compound; symmetry; case; functional; remark; formation energy [eV atom⁻¹]; measured
PtCuAl3; P3m1, No. 156; -; PET-MAD-S 1.6 (machine-learned potential); -; -0.7; -
ScVB2; P2_1/m, No. 11; -; PBEsol; -; -0.6; -
WReS2Se2; Pm; -; PET-OMat-S (machine-learned potential); doubtful: it includes the strain energy of another functional's geometry; -0.4; -
GeSiN2O; P2_1, No. 4; -; PBE+D3(BJ); doubtful: it includes the strain energy of another functional's geometry; -1.1; -
Ti2HfCN2; I4/mmm, No. 139; -; revPBE; doubtful: it includes the strain energy of another functional's geometry; -1.5; -
Ti4FeCo3; Im-3m, No. 229; -; r²SCAN; doubtful: it includes the strain energy of another functional's geometry; -0.4; -
PdPt3GeSi3; Pm; -; PBEsol; -; -0.7; -
CdZn4Se5; I-4m2; -; PET-MAD-S 1.6 (machine-learned potential); -; -0.8; -
Cd4ZnSe3S2; Cm, No. 8; -; MS2; doubtful: it includes the strain energy of another functional's geometry; -0.6; -
cubic K3Bi; -; -; r²SCAN+D3(BJ); doubtful: it includes the strain energy of another functional's geometry; -0.5; K3Bi (P63/mmc): formation enthalpy -226.4 kJ/mol
LaYGeI2; R3m, No. 160; sheet, 1 layer; PBE+D3(BJ); -; -1.4; -
AlB2-type ScB2; P6/mmm, No. 191; -; r²SCAN; doubtful: it includes the strain energy of another functional's geometry; -0.9; formation enthalpy -63.3 kcal/mol (298 K)
ScInGa2B4N8; C2, No. 5; -; PBEsol; -; -0.8; -
MoSi3C4; P3m1; -; PET-OMat-S (machine-learned potential); -; 0.0; -
demicheleite-(Cl) (BiSCl); -; -; LAK; doubtful: it includes the strain energy of another functional's geometry; -0.8; formation enthalpy -207.5 kJ/mol, or -0.7169 eV/atom (powder, 298 K, decomposition pressure measurements)
Ga8Se5S3; P3m1; -; r²SCAN+D3(BJ); doubtful: it includes the strain energy of another functional's geometry; -0.7; -
MoWPt4NiSi5; Pm, No. 6; -; AM05; doubtful: it includes the strain energy of another functional's geometry; -0.5; -
Li2GeO3; Cmc2_1, No. 36; -; r²SCAN; -; -2.1; -
romarchite (SnO); -; -; LDA; doubtful: it includes the strain energy of another functional's geometry; -1.5; formation enthalpy -286.2 kJ/mol (298 K)
epsilon-InSe; P-6m2; sheet, 1 layer; PET-OMAD-S+D3(BJ) (machine-learned potential); -; -0.3; -
Li2ZnSi3; P3m1, No. 156; -; PET-OMat-S (machine-learned potential); -; -0.1; -
Rb2KAsCl3F3; Fmm2, No. 42; -; PBEsol; -; -2.0; -
Y3InO6; Pc; -; PBEsol; -; -3.1; -
rock-salt CsF; Fm-3m; -; RPBE; doubtful: it includes the strain energy of another functional's geometry; -2.5; formation enthalpy -531 kJ/mol (298 K)